Computed values

crystal, space group, case, functional, remark, result, experiment
orthorhombic Mg2ZnO3, Immm, "temperature: 300, bands: hse06, carriers: electrons, doping: 19", "AMSET (r2SCAN's bands fitted to HSE06's, without spin-orbit coupling)", -, μn at 300 K from AMSET 184 cm²/(V s); AMSET electron mobility along the second-best axis at 300 K 184 cm²/(V s); POP share of the total electron scattering rate at 300 K (pure crystal) 96 %; polar optical phonon scattering rate of electrons in the pure crystal at 300 K 28.1 per ps; electron drift mobility μ computed using AMSET at a carrier density of 10¹⁹ cm⁻³ and 300 K 138 cm²/(V s); electrical conductivity σ calculated with AMSET for 10¹⁹ cm⁻³ electron doping at 300 K 221 S/cm, -
cubic RuTeSe, P213, -, HSE06, -, calculated energy band gap 1.1 eV, -
CrB-type WB, -, (1 3 0) slab, r2SCAN+rVV10, -, WF 4.9 eV, -
monoclinic La3Cu2, C2/m, -, r2SCAN, -, density 6.53 g/cm^3; energy above the convex hull of competing phases 23 meV/atom; cohesive energy (E_coh) 4.03 eV/atom; DOS at the Fermi level 0.93 per eV per atom, -
CaV2O6, Pbcn, -, r2SCAN, -, shear modulus G 54 GPa; elastic modulus (E) 139 GPa, -
tetragonal Cu2AlBS4, I-4, -, perturbation theory (r2SCAN), -, AMSET input high-frequency relative permittivity 6.8, -
awaruite (FeNi3), -, "j: 0.3, double counting: fixed, bands: r2scan, kelvin: 600", r2SCAN+DMFT at 600 K with J = 0.3 eV and a fixed double counting, -, relative change in resistivity for a tenfold reduction in the assumed scattering rate 51 %, -
orthorhombic BeHCl, Immm, -, r2SCAN+rVV10, -, density 1.51 g/cm^3; energy above the convex hull of competing phases 50 meV/atom; cohesive energy (E_coh) 3.36 eV/atom, -
orthorhombic SrGa2S4, Cccm, (0 1 1) slab, r2SCAN, -, surface formation energy 0.3 J m⁻², -
wurtzite AlN, P63mc, -, r2SCANh, without LO-TO splitting, maximum zone-center phonon frequency (no LO-TO splitting) 750 cm^-1, "AlN (F-43m): highest zone-centre phonon 646 cm⁻¹ (film, infrared spectroscopic ellipsometry)"
KNbO3, Amm2, -, HSE06, -, calculated Eg^dir 4.24 eV, -
triclinic Cu3ZnV4O14, P1, temperature: 300, "Boltzmann equation in PET-OMat, on a structure that the potential relaxed and DFT didn't", without scattering by spins, "κph,b (300 K, MLIP + BTE) 1.32 W/m-K; c-axis κ_lat at 300 K from Boltzmann transport with a machine-learned force field 1.51 W/m-K", -
cubic BiRhS, P213, -, r2SCAN, -, net spin moment 0.0 μB per atom, -
TiCrIr2B2, P-62m, -, r2SCAN, -, magnetisation μ₀M with spins free to rotate 0.00 T; energy of the FM state above the lowest magnetic order (collinear or noncollinear) 98 meV per magnetic atom, -
K2NiF4-type Sr2CrO4, -, -, "Meep, on r2SCAN", -, wire-grid polarizer extinction ratio at 248 nm 9.6 dB; wire-grid polarizer transmittance at 248 nm 59 %, -
triclinic Cr3(P2O7)2, P-1, -, Boltzmann equation in the hybrid HSE06, -, "off-diagonal fraction κOD/κL at 300 K from phonon Boltzmann transport at the HSE06 level 6.78 %; mean relative phonon linewidth at 300 K (BTE, HSE06) 1.14 %", -